{"formula": "Y2Al", "sg": "Pnma", "case": "(001) surface, ending in Y over Al", "xc": "r2SCAN", "outer atoms move out from slab middle (Y) [Å]": -0.07}
{"formula": "hexagonal GaN", "xc": "r2SCAN", "volume [Å³ per atom]": 11.4, "experiment": "volume 11.52 Å³/atom (diffraction)"}